First-principles data

CsCl-type CsI (Pm-3m, #221) / AM05 / Hill-averaged Poisson ratio 0.240 / polycrystalline P-wave velocity 2.185 km/s / vt (polycrystal) 1.277 km/s / elastic-constant Debye temperature TD 115.9 K; vs measured: Poisson's ratio = 0.26 (CsCl type), longitudinal speed of sound = 2.225 km/s (CsCl type, 286 K, Hill average from single-crystal constants, ultrasonic pulse), transverse speed of sound = 1.267 km/s (CsCl structure, polycrystal, derived from elastic constants and density, VRH average), Debye temperature = 125.6 K (from elastic constants, elastic constants at 4.2 K)
BeTe (F-43m), at 6 GPa / LDA / Hill-averaged Poisson ratio 0.269 / polycrystalline P-wave velocity 5.144 km/s / vt (polycrystal) 2.890 km/s / elastic-constant Debye temperature TD 353.8 K